Computed values

Task: estimate the DFT-PBEsol result for K3NaIn4Te8 (space group P422).
Answer: volume 32 Å³/atom

Q: What does DFT (r2SCAN) give for the (1 0 0) surface plane of In4GaP5 (space group Imm2) (d_slab = 8.2 Å)?
A: The electron affinity is 3.9 eV.

Task: estimate the DFT-PBE result for the (0 0 1) surface plane of AgAs2 (space group Pnnm) (d_slab = 11.3 Å).
Answer: work function 4.2 eV

Q: What does DFT-PBEsol give for the (10-10) surface of hexagonal Pd2Ge (space group P-62m) (11.6 Å film)?
A: The mean distance to the nearest neighbour is 2.484 Å, the distance between the film's outermost nuclei is 9.938 Å and the shortest distance between two atoms is 2.418 Å.

Task: estimate the DFT (r2SCAN) result for a Cl-for-O substitution (next to 1 Si and 2 Ti) in TiSiO4 (space group Cmmm) (1 in every 16 substituted) (remark: doubtful: it includes the strain energy of another functional's geometry).
Answer: substitution energy 4.6 eV

Task: estimate the DFT-PBEsol result for 15R-SiC.
Answer: calculated widest gap near the Fermi level 1.845 eV and calculated gap between filled and empty levels 1.845 eV
In the lab, SiC (R3m) shows a band gap of 3.0 eV (15R, indirect).

Task: estimate the DFT-PBE result for Ca substituting for Sr in SrPtSi (space group P213) (12.5% Ca).
Answer: density of states within about 0.4 eV of the Fermi level 0.270 states/eV per atom

Q: What does DFT-PBEsol give for Hf3P2S3 (space group P-62m)?
A: The formation energy is -1.2 eV/atom.

Task: estimate the HSE03 result for Sb2SeTe2 (space group R3m) (remark: doubtful: the gap is so narrow that the bands may be crossed or inverted).
Answer: calculated smallest direct gap 0.141 eV
Measurements on Sb2SeTe2 (R-3m) find a band gap of 0.34 eV (296 K, optical transmission).

Task: estimate the DFT-PBE result for Sr2HfNbO6 (space group P4/mmm).
Answer: lattice constant a 5.802 Å, lattice constant c 4.096 Å, density 6.535 g/cm³, mean distance to the nearest neighbour 2.208 Å and mean distance from Nb to its 6 nearest neighbours 2.035 Å

Task: estimate the MACE-MPA-0 (machine-learned potential) result for SrCa2PbO (space group P4/mmm).
Answer: volume 25 Å³/atom

Task: estimate the PBEsol+D3(BJ) result for MgCdZnO3 (space group P3m1) (remark: doubtful: it includes the strain energy of another functional's geometry).
Answer: energy of mixing from Mg2ZnO3 and Cd2ZnO3 in the P-3m1 structure 18.62 meV/atom

Task: estimate the DFT (LDA) result for a neutral Hf-on-Zr antisite defect in HfZrSe4 (space group I-4m2) (30 atoms per supercell, pure elements as reference) (remark: doubtful: it includes the strain energy of another functional's geometry).
Answer: formation energy 0.2 eV

Q: What does GFN1-xTB (tight binding) give for a neutral H interstitial in NbWMo2S8 (space group P1) (24-atom cell)?
A: The density of states within about 0.4 eV of the Fermi level is 0.200 states/eV per atom.

Task: estimate the SevenNet-0 (machine-learned potential) result for TiGeSi (space group F222).
Answer: formation energy -0.5 eV/atom

Task: estimate the DFT-PBE result for WTiO4 (space group Cmmm).
Answer: lowest optical phonon at the zone centre (negative if imaginary) 147.8 cm⁻¹

Q: What does DFT-PBE give for a neutral missing As atom (site 3 of 5) in Ga4AlAs5 (space group Cm) (supercell of 30 atoms) (remark: doubtful)?
A: The net spin moment of the cell is 0.370 μB and the largest spin moment on one atom is 0.087 μB.

Q: What does DFT-PBEsol give for a neutral missing Sn atom (site 2 of 2) in Sn3SiO8 (space group C2/m) (supercell of 36 atoms)?
A: The calculated widest gap near the Fermi level is 0.997 eV and the calculated gap between filled and empty levels is 0.000 eV.

Task: estimate the DFT (LDA) result for the (1 1 1) surface plane of face-centered cubic Co (d_slab = 10.1 Å).
Answer: magnetic moment 1.6 μB/atom

Task: estimate the rSCAN result for YMoSe3 (space group P3m1).
Answer: density of states within about 0.2 eV of the Fermi level 0.452 states/eV per atom, spin polarisation near the Fermi level -28.84 % and largest spin moment on one atom 1.636 μB

Task: estimate the DFT-PBEsol result for L12 Ag3Au (space group Pm-3m).
Answer: density of states within about 0.4 eV of the Fermi level 0.269 states/eV per atom, shear modulus (Hill average) 35.66 GPa, Young's modulus (Hill average) 98.21 GPa, highest zone-centre vibration of the computed cell 173.0 cm⁻¹, energy of mixing from Ag and Au in the Fm-3m structure -45.04 meV/atom and Poisson's ratio (Hill average) 0.377

Task: estimate the PET-OMat-S+D3(BJ) (machine-learned potential) result for a freestanding sheet of In6TeSSe4 (space group Cm) (2-layer-thick film).
Answer: cleavage energy 0.5 J/m2

Q: What does PBEsol+D3 give for the (0001) surface plane of corundum-type Ga2O3 (d_slab = 4.5 Å)?
A: The ionization potential is 6.1 eV.

Q: What does DFT-PBE give for wolframite-type NiWO4?
A: The magnetic moment is 0.3 μB/atom.

Q: What does DFT-PBEsol give for the (1 1 0) surface plane of TiAu2 (space group I4/mmm) (d_slab = 7.2 Å)?
A: The density of states within about 0.2 eV of the Fermi level is 0.864 states/eV per atom and the largest spin moment on one atom is 0.003 μB.

Task: estimate the DFT (LDA) result for a neutral missing H atom in delta-TiH2 (space group Fm-3m) (supercell of 48 atoms).
Answer: density of states within about 0.4 eV of the Fermi level 0.467 states/eV per atom

Q: What does optB88-vdW give for a freestanding sheet of SnSiS2Se2 (space group Pm) (2-layer-thick film) (remark: doubtful)?
A: The ionization potential is 5.8 eV.

Task: estimate the DFT (r2SCAN) result for the (0 0 1) surface plane of SrMgO2 (space group Pnma) (d_slab = 5.7 Å).
Answer: electron affinity 2.0 eV

Task: estimate the HSE03 result for Si3Ge5 (space group Amm2).
Answer: calculated band gap 0.6 eV

Task: estimate the HSEsol result for a freestanding sheet of Hf2Pt2SeS3Te4 (remark: doubtful: the step to a band edge, which was taken from another method's bands, may not hold here).
Answer: ionization potential 4.7 eV

Task: estimate the PET-OMat-S (machine-learned potential) result for Pb5S4Se (space group R-3m).
Answer: shear modulus (Hill average) 25.63 GPa, Young's modulus (Hill average) 65.27 GPa, elastic constant C11 80.02 GPa, elastic constant C12 25.47 GPa, elastic constant C13 37.98 GPa and elastic constant C33 68.87 GPa

Task: estimate the DFT-PBE result for the (11-20) surface plane of SrIn2SbP (space group P63mc) (d_slab = 8.8 Å).
Answer: ionization potential 3.7 eV